Computed values

table salt by PBEsol => V/N 22.0 Å^3/atom [experiment: volume 22.19 Å³/atom (diffraction)]
ordered Ga0.5Al0.5Sb (space group P3m1, no. 156), -1.5% uniaxial strain along [11-20] by PET-MAD-S 1.6 (machine-learned potential) => V/N 29.0 Å^3/atom
ordered Sn0.25Ge0.125Si0.625 (space group Cm, no. 8), +0.8% uniaxial strain along [001] by PBE => V/N 24.5 Å^3/atom
ordered KSn0.5Ge0.5Cl3 (space group Pm, no. 6), -1.5% biaxial strain in the (100) plane by PBEsol => CBM effective mass 1.18 m_0
Ge1 N4 Si2 (space group P2_1/m, no. 11), +1.6% biaxial strain in the (001) plane, other dimensions held by PBE => direction-averaged hole mass m_h (harmonic mean) 1.141 m_0, mean in-plane stress (negative in compression) 7.543 GPa
cobalt aluminide (space group R-3m, no. 166), -1% biaxial strain in the (0001) plane by r2SCAN+rVV10 => calculated E_g 0.00 eV [experiment: unstrained CoAl (Pm-3m): band gap 0 eV (metallic, no gap)]
NaLaAsI (space group P4/mmm) by PBE (remark: doubtful: the gap is so narrow that the bands may be inverted) => CBM effective mass 0.14 m_0
In2TeS (space group Fmmm), -0.8% uniaxial strain along [001] by r2SCAN => calculated minimum direct energy gap 0.166 eV
Mn6AlGe (space group P4/mmm) by PBEsol (remark: not the ground state) => near-Fermi-level density of states (DOS, window half-width ≈ 0.2 eV) 1.244 states/eV per atom, spin polarization P close to the Fermi level 36.94 %, largest atomic spin magnetic moment 1.748 μB
Al2 As1 B2 N3 (space group Amm2, no. 38) by PBEsol => V/N 12.2 Å^3/atom
ordered Si0.125Ge0.875 (space group P-43m, no. 215), -1.6% biaxial strain in the (111) plane by LDA => calculated E_g 0.30 eV
Co2 Nb1 Ni1 Si2 (space group Pmn2_1, no. 31), on the lattice of VCo2NiSi2 by RPBE => near-Fermi-level density of states (DOS, window half-width ≈ 0.4 eV) 0.698 states/eV per atom
Ag1 Mg2 Pt1 (space group Fm-3m, no. 225), at 8 GPa by PBEsol => frequency of the lowest Γ-point optical mode (negative values denote imaginary frequencies) 110.8 1/cm
Ge1 I2 La1 Y1 (space group R3m, no. 160) by PBE+D3(BJ) => cell parameter a 4.308 Å, c 31.73 Å, mass density 5.413 g/cc, ⟨d_NN⟩ 3.056 Å, minimum first-shell distance around La 3.007 Å, maximum distance from La to its first-shell neighbors 3.274 Å
B1 Ga2 N4 Sc1 (space group Pm, no. 6) by PBE (remark: doubtful) => direction-averaged hole mass m_h (harmonic mean) 1.930 m_0
ordered Ti0.5Hf0.5CoSi (space group P2_1/m, no. 11) by PBE => V/N 13.8 Å^3/atom